DFT results

- Co1 Ni1 O2 (R3̄m, no. 166), (0001) plane strained biaxially by +3.6%, remaining dimensions unchanged: r²SCAN density of states within about 0.2 eV of the Fermi energy 0.231 states/eV per atom, Fermi velocity averaged over the Fermi surface 3.700 10⁵ m/s, strain energy per atom 30.72 meV atom⁻¹, mean in-plane stress σ∥ (positive = tensile) 13.42 GPa
- BaCu2GeS4 (P3121), -0.8% biaxial strain in the (0001) plane: r²SCAN mean atomic volume 21 A^3/atom; vs lab value: unstrained BaCu2GeS4 (P31): volume 21.65 Å³/atom (diffraction)